At the r²SCAN level, monoclinic Ti2V2Al [C2/m] shows a V/N of 16 A^3/atom.

At the r2SCAN+U+rVV10 level, cubic Rb2AgCrCl6 [Fm-3m] shows an electron band mass of 0.92 m_e.

According to r²SCAN, Tl2Ag3(PO4)3 [C2/c] has a V/N of 13 A^3/atom. Measurements on Tl2Ag3(PO4)3 (C2/c) find a volume of 13.16 Å³/atom (293 K, diffraction).

According to r2SCAN+rVV10, monoclinic Ba2Au2Bi3 [C2/m] has a bulk modulus K of 50 GPa.

According to r2SCAN+rVV10, monoclinic PbIn2I2Cl2 [C2/m] has a ΔEf of -0.9 eV/atom.

According to r²SCAN, orthorhombic Y2RhPtAl4 [Amm2] has a V/N of 19 A^3/atom.

At the r2SCAN+rVV10 level, monoclinic RbPbVS4 [P21/m] shows a formation energy relative to the convex hull of 0.0 meV per atom, an atomisation energy per atom of 4.07 eV/atom, a volumetric mass density of 4.11 g cm⁻³ and a formation energy with SOC of -1.008 eV/atom.

According to r²SCAN, hexagonal CeHg4Pb [P6/mmm] has a mean Bader atomic volume of cerium of 21.8 Å3, a mean Bader atomic volume of mercury of 26.1 Å3 and a mean Bader atomic volume of lead of 28.1 Å3.